FeCo2Ga [Fm-3m], +0.8% biaxial strain in the (001) plane
functional: PBEsol+DMFT
largest persistent d-electron local moment in the paramagnet: 2.591 μB
maximum equal-time d-shell moment: 2.794 μB

BiBr₆KNa₂ [R3, No. 146], +0.8% biaxial strain in the (0001) plane
functional: HISS
remark: without LO-TO splitting
highest-frequency Γ mode without LO–TO splitting: 166 cm-1

B₂NP [P3m1, No. 156], +3% biaxial strain in the (10-10) plane
functional: r2SCAN meta-GGA
remark: without LO-TO splitting
highest-frequency Γ mode without LO–TO splitting: 919 cm-1

AlFeMnW [F-43m, No. 216], +2% biaxial strain in the (001) plane
functional: r2SCAN meta-GGA
DOS near EF (about ±0.2 eV): 0.150 states/eV per atom
E_strain: 15.66 meV/atom
mean in-plane stress σ∥ (positive = tensile): 9.943 GPa
avg. Fermi velocity vF: 2.141 10⁵ m/s

CuAl2-type NiTa₂ [I4/mcm, No. 140], -2% biaxial strain in the (100) plane
functional: HSE06 hybrid DFT
DOS near EF (about ±0.2 eV): 0.653 states/eV per atom
E_strain: 14.32 meV/atom
mean in-plane stress σ∥ (positive = tensile): -7.835 GPa

Sn7SSe5Te [R3m]
functional: DFT (PBEsol)
crystal density: 6.196 g/cm^3
avg. NN distance rNN: 2.958 angstrom
unit-cell edge length a: 4.222 angstrom
c: 72.15 angstrom
avg. 1NN shell distance (Sn site): 2.971 angstrom

As₂In₅P₂Sb [R3m, No. 160]
functional: DFT (PBEsol)
formation energy from the elements: -0.15 eV per atom

Mo₂Se₅Te₃Ti₂ [P3m1, No. 156], +1% biaxial strain in the (0001) plane
functional: r2SCAN+rVV10
lowest q = 0 optical phonon frequency ν_opt (minus sign if imaginary): 13.65 cm-1

BaSn2O3 [C2/c]
functional: AM05
direction-averaged hole mass mh (harmonic mean): 0.730 m_e

BaSbTl [Cmc2₁, No. 36]
functional: rev-vdW-DF2
volume per atom: 39.8 A^3/atom

AlCu₂ [P-3m1, No. 164]
functional: MS-PBEl
DOS near EF (about ±0.2 eV): 0.217 states/eV per atom

Al₃Bi₃Ga₂P₂ [R3m, No. 160]
functional: PBEsol0
computed Eg (direct): 0.623 eV

AgCuS (silver copper sulfide) [P6₃/mmc, No. 194]
functional: DFT-LDA
DOS near EF (about ±0.2 eV): 0.035 states/eV per atom

S₂Se₂VW [P-6m2, No. 187]
functional: rVV10
remark: without LO-TO splitting
highest-frequency Γ mode without LO–TO splitting: 400 cm-1

CaLi₄P₂ [R-3m, No. 166]
functional: HSE06 hybrid DFT
volume per atom: 16.4 A^3/atom

AsNb₂ [I4/mmm, No. 139]
functional: HISS
computed VBM–CBM gap: 0.00 eV

Au₂GeY₃ [P4/mmm, No. 123]
functional: DFT (PBEsol)
DOS near EF (about ±0.2 eV): 0.718 states/eV per atom
Drude ħω_p (rms average over x, y and z): 4.129 eV
intraband plasma frequency ωp (E ∥ ab): 4.400 eV
c-axis unscreened plasma energy: 3.524 eV
direction-averaged ρλ: 15.03 10⁻¹⁶ Ω m²
basal-plane ρλ: 13.21 10⁻¹⁶ Ω m²

HgK₂Se₄Sn [I-42m, No. 121], +1.5% biaxial strain in the (001) plane
functional: PET-MAD-S 1.6 (machine-learned potential)
volume per atom: 29.8 A^3/atom
measured: unstrained HgK2Se4Sn (I-42m): volume = 28.27 Å³/atom (diffraction)

Cd₂SSe [P-4m2, No. 115], +3% biaxial strain in the (110) plane
functional: DFT (PBEsol)
computed Eg (direct): 0.484 eV

AlGa₄Sb₅ [Imm2, No. 44]
functional: r2SCAN meta-GGA
volume per atom: 29.0 A^3/atom

Pd₃Zr [Pm-3m, No. 221]
functional: DFT (PBEsol)
volume per atom: 15.6 A^3/atom
measured: Pd3Zr (P63/mmc): volume = 15.74 Å³/atom (diffraction)

CrMo2Ir6Zn3 [Cmmm]
functional: SevenNet-l3i5 (machine-learned potential)
formation energy from the elements: -0.31 eV per atom

CdSeSnTe [P4mm, No. 99]
functional: DFT-LDA
isotropic aggregate VS: 1.806 km/s
Debye temperature from elastic wave velocities: 203.2 K

Al₄As₂BiN [I-4, No. 82]
functional: DFT-LDA
remark: doubtful: it includes the strain energy of another functional's geometry
formation energy from the elements: -0.42 eV per atom

Hf₃P₄Ti [P3m1, No. 156]
functional: BLYP
volume per atom: 18.3 A^3/atom

MgNa₂Se₄Si [I-42m, No. 121]
functional: r2SCAN meta-GGA
computed VBM–CBM gap: 1.99 eV

NbSbSi [P4/nmm, No. 129]
functional: SCAN
DOS near EF (about ±0.2 eV): 0.162 states/eV per atom

Mg₂PtSn [P6₃/mmc, No. 194]
functional: SevenNet-0 (machine-learned potential)
C44: 23.41 GPa
ν (Hill average): 0.391
longitudinal acoustic velocity (polycrystalline average): 4.110 km/s
isotropic aggregate VS: 1.736 km/s
Debye temperature from elastic wave velocities: 216.0 K

As₂CrTi [P-3m1, No. 164]
functional: optPBE-vdW
formation energy from the elements: -0.53 eV per atom

AlTe (aluminum monotelluride) [Fmm2, No. 42]
functional: DFT-LDA
remark: doubtful: it includes the strain energy of another functional's geometry
formation energy from the elements: -0.32 eV per atom

BrINbS₂ [P-1, No. 2]
functional: rVV10
compression modulus: 25 GPa

BCd₂Cl₂O₃Rb [R32, No. 155]
functional: DFT-LDA
computed VBM–CBM gap: 2.54 eV